Q: What does GGA-PBEsol give for tetragonal hafnium oxide (+0.8% biaxial strain parallel to (001))?
A: The volume is 11 Å³/atom.
As measured, unstrained HfO2 (P21/c) has a volume of 11.53 Å³/atom (diffraction).

Task: estimate the PBE+D3 result for InGaAlAs3 [Cm].
Answer: volume 25 Å³/atom

Task: estimate the GGA-PBEsol result for KLiMn3O6 [C2].
Answer: formation energy -1.8 eV per atom

Task: estimate the SCAN result for CsHgMoS4 [F-43m].
Answer: density of states within about 0.2 eV of the Fermi energy 0.580 states/eV per atom